First-principles data

r²SCAN+rVV10, harmonic predicts that PdSbAs in Pmn21 has a min. cell-doubling phonon freq. (r2SCAN, imaginary as negative) of 54 1/cm, a r2SCAN maximum zone-center phonon frequency without the nonanalytic correction of 229 1/cm, a lowest Γ-point optical phonon frequency (r2SCAN, negative if imaginary) of 84 1/cm, a first moment of the normalized r2SCAN phonon density of states of 155 1/cm, a zero-point energy EZP from r2SCAN phonons of 28.8 meV/atom and a r2SCAN ratio of the top to the bottom of the first phonon gap (1 if gapless) of 1.
r²SCAN gives CeMg2Si2-type BaPd2As2 a resistivity ρ at 300 K of 27.5 uOhm cm.
r²SCAN predicts that HgZn2S3 in Cc has a volume per atom of 21.5 Å3/atom.
r²SCAN gives HfZr5N5 in C2/m a formation energy per atom of -1.80 eV per atom.
r²SCAN gives CaF2 in Fm-3m a bulk modulus of 90 GPa. Experiment gives CaF2 (Fm-3m) a bulk modulus of 82.71 GPa (single crystal).
r²SCANh predicts that kyawthuite (BiSbO4) has a total (electronic + ionic) dielectric constant of 19.0. Experiment gives it a static permittivity of 20.1 (powder, dielectric measurement at 1 MHz).
r²SCAN+rVV10 predicts that ordered ZnTe0.5S0.5 in R3m has a volume per atom of 23.6 Å3/atom.
linear response in PBEsol predicts that ordered Hf0.8Zr0.2N in R3m has an electron-phonon coupling constant of 0.80.
r²SCAN predicts that pyrite-type ZnSe2 has a formation energy per atom of -0.43 eV per atom.
r²SCAN+rVV10 predicts that Sn3Te2Se in P-3m1 has a bulk modulus of 50 GPa.
r²SCAN gives the (11-2) surface of Sc5ZrN4 in C2/m an E_vac − EF of 2.60 eV.
r²SCAN gives PrZnGa(11-24) in P6_3/mmc a surface energy of 1.14 J/m2.
r²SCAN predicts that ordered Ba0.5Sr0.5O in R-3m has a bulk modulus of 83 GPa.
r²SCAN predicts that BaGe6N8 in Imm2 has a volume per atom of 13.8 Å3/atom.
r²SCAN+U predicts that VB2O4 in C2/c has a volume per atom of 8.0 Å3/atom.
r²SCAN predicts that Al2Si2O7 in C2/c has a calculated density of 3.19 g/cm^3, a signed distance to the hull of all other phases (positive above) of 8 meV/atom and a cohesive energy of 6.46 eV per atom. In experiments on Al2Si2O7 (metakaolinite), the density is 2.6 g/cm³ (298 K).
r²SCAN gives SrAgBi in P6_3/mmc a bulk modulus of 41 GPa.
strained cells' stresses (r²SCAN) gives Ag2BeSiTe4 in I-42m (temperature: 900, bands: hse06, carriers: holes, doping: 19) a P-wave modulus M as provided to AMSET of 74 GPa.
r²SCAN predicts that Ba3NbAs3O in Pnma has a κph,a (300 K, r2SCAN BTE) of 2.49 W m⁻¹ K⁻¹, a κL along b at room temperature (r2SCAN, phonon BTE) of 1.94 W m⁻¹ K⁻¹, a κph ∥ c (300 K, BTE, r2SCAN) of 1.31 W m⁻¹ K⁻¹, a r2SCAN BTE mean free path Λ50 at 50% thermal conductivity accumulation at room temperature of 22.7 nm, an average lattice thermal conductivity κL at room temperature without isotope scattering (Boltzmann transport equation, r2SCAN) of 1.92 W m⁻¹ K⁻¹ and a four-phonon scattering fraction for heat-carrying modes at room temperature from the Boltzmann transport equation with r2SCAN of 6.3 %.
Meep, on r²SCAN+rVV10 gives MgAg5Hg2 in Pbam an ER of the wire-grid polarizer (WGP) at 365 nm of 14.1 dB and a wire-grid transmittance T at λ = 365 nm of 59 %.
r²SCAN gives kesterite Cu2BeSnSe4 a r2SCAN electron-phonon coupling constant λ at a doping of 0.1 holes per atom of 0.27, an Allen–Dynes log-average phonon frequency (0.1 holes/atom, r2SCAN) of 13.2 meV, a Tc (anisotropic, r2SCAN, 0.1 holes/atom) of 0.0 K and a r2SCAN superconducting transition temperature at a doping of 0.1 holes per atom of 0.0 K.
HSE06+D3 gives Ag2GeS3 in Cmc2_1 a formation energy per atom of -0.28 eV per atom. In experiments on it, the formation enthalpy is -198 kJ/mol (298 K, EMF).
at 0 K, r²SCAN predicts that CdBeS2 in I-42d has a largest component of the clamped Pockels tensor of 2.11 pm/V, a maximum ratio of clamped n³r to the dielectric constant in the field direction of 3.04 pm/V and a clamped (n³r)_max of 27.3 pm/V.
r²SCAN gives ScNi4P3 in P4/mmm a net spin moment of 0.00 μB/atom.
r²SCAN+rVV10 gives cubic GaP a modulus of rigidity of 58 GPa and an E-modulus of 143 GPa. In experiments on it, the shear modulus is 56.5 GPa and the Young's modulus is 142.9 GPa (zincblende, isotropic polycrystal average).
r²SCAN gives Nb3B2 in P4/mbm a volume per atom of 12.7 Å3/atom.
r²SCAN+rVV10 predicts that NaSn4S8 in F-43m has a net spin moment of 0.00 μB/atom.
r²SCAN predicts that the (221) surface of L12 Ni3Ge in Pm-3m has a surface energy of 2.04 J/m2.
r²SCAN gives ThAgSn2 in P4/mmm a modulus of rigidity of 36 GPa and an E-modulus of 93 GPa.
r²SCAN+rVV10 predicts that ZnBe3Te4 in P-43m has a κph,a (300 K, r2SCAN BTE) of 26.14 W m⁻¹ K⁻¹, a κL along b at room temperature (r2SCAN, phonon BTE) of 26.14 W m⁻¹ K⁻¹, a κph ∥ c (300 K, BTE, r2SCAN) of 26.14 W m⁻¹ K⁻¹, a r2SCAN BTE mean free path Λ50 at 50% thermal conductivity accumulation at room temperature of 152.3 nm, an average lattice thermal conductivity κL at room temperature without isotope scattering (Boltzmann transport equation, r2SCAN) of 29.73 W m⁻¹ K⁻¹ and a four-phonon scattering fraction for heat-carrying modes at room temperature from the Boltzmann transport equation with r2SCAN of 8.0 %.
HSE predicts that chalcopyrite CuBSe2 in I-42d has a theoretical Eg (direct) of 2.36 eV and a theoretical Eg (with SOC) of 2.32 eV.
DD-RSH-CAM with spin-orbit coupling gives Hf2(CN2)N2 in P-3m1 a theoretical smallest vertical gap relative to the band gap Eg, both from DD-RSH-CAM of 0.31 eV.